DFT results

DD-r²SCANH gives gamma-GaSe (space group R3m, rhombohedral) (uniaxial [1-100] strain of +2%, laterally clamped) a theoretical E$_{g}$ of 1.98 eV. In experiments on unstrained GaSe (R3m), the band gap is 2.1 eV (Photoluminescence).
PBEsol predicts that orthorhombic Ti$_{2}$Pd$_{2}$LiAg (space group Amm2, orthorhombic) has a theoretical E$_{g}$ of 0.00 eV.
PBEsol gives monoclinic ScGa$_{2}$Cu$_{3}$O$_{6}$ (space group C2/m, monoclinic) (remark: doubtful: it relaxed to a cell whose proportions differ from the given one's by over 8%) a theoretical E$_{g}$ of 1.45 eV.
PBEsol predicts that SnGeSi2O8 (space group Cmmm) has a theoretical E$_{g}$ of 2.51 eV.